Formula & Space group & Theory & Atomic volume [A^3/atom] & experiment \\
\hline
Sc$_3$Mg$_2$Cu$_3$ & Immm & r2SCAN & 18 & - \\
Pd$_6$CuZn$_3$ & P2$_1$/m & r2SCAN & 14 & - \\
Zr$_2$Zn$_2$Al & P4/mbm & r2SCAN & 18 & - \\
BaSr$_3$Au & Pm$\bar{3}$m & r2SCAN & 49 & - \\
CsAc(SeO$_4$)$_2$ & P$\bar{3}$ & r2SCAN & 21 & - \\
C$_9$H$_{22}$ClNO$_6$ & P$\bar{1}$ & r2SCAN+rVV10 & 8 & - \\
Li$_2$U$_3$O$_7$(PO$_4$)$_2$ & I4$_1$/amd & r2SCAN & 15 & volume 14.39 Å³/atom (diffraction) \\
FrFe$_2$Se$_3$ & Cmcm & r2SCAN+rVV10 & 28 & - \\
NdCuAl & P$\bar{6}$2m & r2SCAN & 20 & - \\
PbFeBrCl$_4$ & P$\bar{1}$ & r2SCAN+U+rVV10 & 30 & - \\
Yb4Ni6Al23 & C2/m & r2SCAN & 16 & volume 16.36 Å³/atom (diffraction) \\
Co$_5$Ge$_3$ & C2/c & r2SCAN & 12 & - \\